First-principles data

r2SCAN meta-GGA gives LiBi2 (P4/mmm) a V/N of 27.3 Å^3/atom.
r2SCAN meta-GGA predicts that YCdGa (No. 187) has a V/N of 22.3 Å^3/atom.
r²SCAN+rVV10 predicts that Cs$_{3}$Pb$_{2}$I$_{3}$Cl$_{4}$ (No. 139) has a V/N of 41.4 Å^3/atom.
r2SCAN meta-GGA predicts that Si$_{2}$As$_{6}$O$_{7}$ (No. 148) has a V/N of 22.6 Å^3/atom.
r2SCAN meta-GGA gives LaPaN$_{2}$Se (No. 38) a V/N of 20.6 Å^3/atom.
DFT (PBEsol) predicts that MgNb$_{2}$Si$_{2}$ (No. 127) has a V/N of 15.8 Å^3/atom.
r2SCAN meta-GGA gives Ca$_{2}$Bi (No. 139) a V/N of 33.1 Å^3/atom. When it is measured, the volume is 30.71 Å³/atom (diffraction).
r2SCAN meta-GGA gives RbCl$_{5}$ (No. 42) a V/N of 32.4 Å^3/atom.